Simulation summary

| formula | symmetry | system | functional | remark | result | experiment |
|---|---|---|---|---|---|---|
| InGaAlP3 | P3m1 | - | GW (G0W0@PBE) | - | computed E_gap 1.9 eV | - |
| Ge4Si5C5 | Cm | - | PET-OMat-S (machine-learned potential) | - | volume per atom 14 Å3/atom | - |
| AuPb2Sn2 | Ccc2 | +1% biaxial strain in the (001) plane | DFT (r2SCAN) | - | volume per atom 28 Å3/atom | - |
| trigonal TaMoSSe3 | P3m1, no. 156 | -2% biaxial strain in the (0001) plane | PBE+D3(BJ) | - | volume per atom 19 Å3/atom | - |
| α-germanium monosulfide | - | +3% biaxial strain in the (100) plane, other dimensions held | PBE0 | - | computed direct band gap 2.941 eV | unstrained GeS (Pnma): smallest direct gap = 1.59 eV (single crystal, 295 K, photoreflectance) |
| trigonal ZrPtSe4 | P-3m1, no. 164 | -0.8% biaxial strain in the (0001) plane | GFN1-xTB (tight binding) | doubtful: it relaxed to a cell whose proportions differ from the given one's by over 8% | volume per atom 21 Å3/atom | - |
| rhombohedral CSi9 | R3m, no. 160 | - | GFN1-xTB (tight binding) | - | volume per atom 20 Å3/atom | - |
| HfO2 | Pca21 | - | DFT (PBE) | - | aggregate shear-wave velocity V_S 3.203 km/s; Debye temperature from elastic constants 471.7 K | HfO2 (P21/c): Debye temperature = 484 K (polycrystal, from elastic constants, from sonic-resonance elastic moduli) |
| hexagonal Ga2SeS | P-6m2, no. 187 | +1% uniaxial strain along [1-100] | HSE06@PBE | - | computed E_gap 1.7 eV | - |
| orthorhombic Fe2PtNi5 | Cmmm, no. 65 | - | DFT (r2SCAN) | - | density of states within about 0.2 eV of the Fermi energy 0.599 states/eV per atom; electron spin polarization in an energy window around E_F -53.46 %; maximum local spin moment 3.216 μ_B | - |
| Mn2STe | R-3m | - | PET-OMat-S (machine-learned potential) | not the ground state | C44 38.92 GPa; Poisson's ratio (Voigt–Reuss–Hill average) 0.228; isotropic aggregate V_P 4.041 km/s; aggregate shear-wave velocity V_S 2.399 km/s; Debye temperature from elastic constants 296.0 K | - |
| monoclinic indium monosulfide | C2/m, no. 12 | - | PET-OMAD-S+D3(BJ) (machine-learned potential) | - | volume per atom 21 Å3/atom | InS (Pnnm): volume = 23.29 Å³/atom (diffraction) |